Calculations on PuIr3B2 (P6/mmm, hexagonal) with PBEsol+SOC yield a net magnetic moment of 0.80 μB per atom.

Calculations on NaCuMnTeSe (P3m1) (1 + 1 superlattice) with PBEsol0 yield a net magnetic moment of 1.00 μB per atom.

With r2SCAN, we obtain for Ni2Au (P-3m1, trigonal) a net magnetic moment of 0.48 μB per atom.

With LDA, we obtain for Ti3Pb (Pm-3n) a net magnetic moment of 0.00 μB per atom.

Calculations on NbTaCo3Ir (R3m) with r²SCAN+rVV10 yield a net magnetic moment of 0.82 μB per atom.

With HSE06, we obtain for U2CuAuSn2 (P-6m2) (1 + 1 superlattice) a net magnetic moment of 0.98 μB per atom.

With r2SCAN, we obtain for MnFeCo2Ge2 (P21/c, monoclinic) (2 + 2 superlattice) a net magnetic moment of 1.21 μB per atom.

Calculations on LaSmMn2Ga2 (P4mm, tetragonal) (1 + 1 superlattice) with PBEsol yield a net magnetic moment of 1.84 μB per atom.

With PBEsol, we obtain for MnRhCoAl (F-43m, cubic) a net magnetic moment of 1.01 μB per atom.

Calculations on MnNiAl2 (P4/mmm) with LDA yield a net magnetic moment of 0.49 μB per atom. When Ni0.5Mn0.5Al (alloy, Pm-3m) is measured, the saturation moment per atom is 0.385 μB (4 K, vibrating sample magnetometry).

With PBEsol, we obtain for CrHfCN (Pmma, orthorhombic) (2 + 2 superlattice) a net magnetic moment of 0.55 μB per atom.

With PBEsol+SOC, we obtain for HfMn2Co2Zn (P-4m2, tetragonal) (2 + 2 superlattice) a net magnetic moment of 0.67 μB per atom.

With r2SCAN, we obtain for MgMnSe2 (P4/nmm, tetragonal) (2 + 2 superlattice) (remark: not the ground state) a net magnetic moment of 1.25 μB per atom.

Calculations on NbCoNi4 (F-43m, cubic) with r2SCAN yield a net magnetic moment of 0.35 μB per atom.

With LDA (VWN), we obtain for a nanosheet of CrSCl (chromium thiochloride) (two layers, turned 180°, Cl over Cr) a net magnetic moment of 1.00 μB per atom.

Calculations on MnCoGe (P63/mmc) with LDA yield a net magnetic moment of 0.85 μB per atom. Experimentally, it has a saturation moment per atom of 0.92 μB (Ni2In type, approximate).

With WC, we obtain for TiFe2Al (P4/mmm, tetragonal) a net magnetic moment of 0.12 μB per atom. Experiment gives TiFe2Al (phase not stated) a saturation moment per atom of 0.0275 μB (4.2 K).

With rVV10, we obtain for CoNi3Se2S2 (P-42m, tetragonal) (2 + 2 superlattice) a net magnetic moment of 0.18 μB per atom.

Calculations on GdZn2SiGe (P4/mmm) (1 + 1 superlattice) with PBEsol yield a net magnetic moment of 1.39 μB per atom.

With HSE06, we obtain for PtPdFe3 (I4mm, tetragonal) a net magnetic moment of 1.93 μB per atom.

With LDA, we obtain for Co2GaGe (Fm-3m, cubic) a net magnetic moment of 0.28 μB per atom.

With PBEsol, we obtain for RuCoCuGa (P4mm, tetragonal) a net magnetic moment of 0.44 μB per atom.

Calculations on Mn4Co2SnSi (P-4m2, tetragonal) (1 + 1 superlattice) with LDA yield a net magnetic moment of 0.75 μB per atom.

Calculations on NbVSe4 (R3m, rhombohedral) (1 + 1 superlattice) with rev-vdW-DF2 yield a net magnetic moment of 0.12 μB per atom.